Calculated properties

When Al5NP4 in Imm2 is calculated with PBEsol, the mh* (harmonic average over directions) is 0.434 m0, the Hill-averaged shear modulus GH is 51.27 GPa, the VRH Young's modulus is 130.7 GPa, the isotropic Poisson ratio (VRH) is 0.275 and the Vickers hardness HV from an empirical formula is 7.742 GPa.

We ran r2SCAN on Mg2PN3 in Cmc21 (+1% biaxial strain in the (100) plane) and found that its energy relative to the unstrained structure is 1.999 meV/atom and its half-trace of the in-plane stress tensor (compression negative) is 2.959 GPa.

When Rb3KO2 in P-4m2 is calculated with PBEsol, the volume per atom is 24.2 Å3/atom.

When trigonal RuSeF in #156 is calculated with r2SCAN+rVV10 (remark: without LO-TO splitting), the maximum zone-center phonon frequency (no LO-TO splitting) is 366 cm⁻¹.

When orthorhombic Sc2FeRuIn2 in #38 (uniaxially strained by +1.2% along [100]) is calculated with r2SCAN, the lowest ω_opt(Γ) (< 0 if imaginary) is 111.8 cm⁻¹.

We ran EAM (force field) on orthorhombic TaW3Ni2 in #42 and found that its lowest ω_opt(Γ) (< 0 if imaginary) is 116.1 cm⁻¹.

When tetragonal Zn2SnGeAs4 in #82 is calculated with r2SCAN, the electron effective mass is 0.03 m0.

When tetragonal magnesium indium selenide in #121 is calculated with r2SCAN, the heat of formation is -0.92 eV atom⁻¹.

We ran LDA on rhombohedral In2Ga2N3Sb in #160 (under 16 GPa) (remark: doubtful) and found that its density of electronic states g(E) within roughly 0.2 eV on either side of the Fermi level is 0.284 states/eV per atom.

We ran LDA on rhombohedral Ca3Al2Te6 in #146 and found that its volume per atom is 35.1 Å3/atom.

When monoclinic MgCd2Te3 in #6 is calculated with r2SCAN+rVV10 (remark: doubtful: it includes the strain energy of another functional's geometry), the heat of formation is -0.68 eV atom⁻¹.

When rhombohedral SnGeSeTe in #160 is calculated with r2SCAN, the lowest ω_opt(Γ) (< 0 if imaginary) is 54.62 cm⁻¹, the lattice thermal conductivity at 300 K, averaged over x, y and z is 1.945 W m⁻¹ K⁻¹, the lattice thermal conductivity κ⊥ (normal to c) at 300 K is 2.432 W m⁻¹ K⁻¹, the c-axis lattice thermal conductivity at 300 K is 0.971 W m⁻¹ K⁻¹ and the isotopically pure lattice thermal conductivity κ_pure at 300 K, averaged over x, y and z is 1.974 W m⁻¹ K⁻¹.

When monoclinic RbK3Zn2As2H2 in #6 (uniaxially strained by -2.4% along [001]) is calculated with r2SCAN, the static εr is 9.0.

When gamma-tellurium(IV) oxide in #19 (strained +1.5% in shear between [010] and [001]) is calculated with HSE06, the computed Eg (direct) is 4.469 eV. As measured, unstrained TeO2 (alpha-TeO2 (paratellurite), P41212) has a smallest direct gap of 3.79 eV (powder, diffuse reflectance spectroscopy).

When triclinic ZnSbSe2S in #2 is calculated with HSE06+D3(BJ), the computed VBM–CBM gap is 1.08 eV.

We ran PET-MAD-S 1.6 (machine-learned potential) on MoN2 in P-6m2 (at 2.5 GPa) and found that its volume per atom is 9.2 Å3/atom.

We ran G0W0+BSE on HfO2 in Pca21 (-3% uniaxial strain along [001]) and found that its BSE refractive index at 589 nm is 2.243. When unstrained HfO2 (phase not stated) is measured, the refractive index is 2.08 (at 480 nm).

When tetragonal Sc4CuPd3 in #123 is calculated with r2SCAN, the ρ(300 K) is 15.5 micro-ohm cm.

We ran GLLB-SC on tetragonal Sr4SbPBr2 in #119 and found that its electron effective mass is 0.44 m0.

We ran r2SCAN+D3(BJ) on tetragonal Sc3MgGa2 in #123 (in the unit cell of Sc3ZnGa2) and found that its computed VBM–CBM gap is 0.00 eV.

We ran PBEsol on rhombohedral BaZn2Al in #166 and found that its ρ(300 K) is 37.7 micro-ohm cm.

When hexagonal BaCaS2 in #194 is calculated with N12, the lowest ω_opt(Γ) (< 0 if imaginary) is 64.34 cm⁻¹, the average high-frequency dielectric constant is 4.924, the long-wavelength index of refraction (isotropic average) is 2.219 and the double refraction (ne − no) is 0.087.

When CuAl2-type iron digermanide (under 6 GPa) is calculated with r2SCAN, the lowest ω_opt(Γ) (< 0 if imaginary) is 144.4 cm⁻¹.

When ScZnGaIn in Pmmm is calculated with HSE06 (remark: doubtful: it includes the strain energy of another functional's geometry), the heat of formation is -0.42 eV atom⁻¹.

When tetragonal Li2CdSiSe4 in #82 is calculated with HSE06, the unit-cell edge length a is 5.921 Å, the lattice parameter c is 11.11 Å, the density ρ is 4.010 g cm⁻³ and the average nearest-neighbour interatomic distance is 2.400 Å.

We ran HSE06 on Ag2SiS3 in Cc (-3% uniaxial strain along [010]) and found that its computed VBM–CBM gap is 2.47 eV.

When orthorhombic CsCuCdSe2 in #67 is calculated with HSE06, the computed VBM–CBM gap is 2.76 eV.

We ran GFN1-xTB (tight binding) on zinc-blende AlAs in F-43m and found that its volume per atom is 21.7 Å3/atom. In experiments on AlAs (F-43m), the volume is 22.67 Å³/atom (diffraction).

When orthorhombic iron monoxide in #63 is calculated with OFR2, the magnetic moment per atom is 0.00 μB/atom.

When trigonal dimagnesium silicate in #164 (+1% isotropic strain within the (0001) plane) is calculated with rigid-ion Morse (force field), the volume per atom is 10.9 Å3/atom. Experimentally, unstrained Mg2SiO4 (Pnma) has a volume of 10.34 Å³/atom (diffraction).

When CsOsF6 in R-3 is calculated with r2SCAN, the lowest ω_opt(Γ) (< 0 if imaginary) is 65.48 cm⁻¹.

We ran LDA on TaSnSe2 in P-6m2 (remark: doubtful: it includes the strain energy of another functional's geometry) and found that its heat of formation is -0.66 eV atom⁻¹.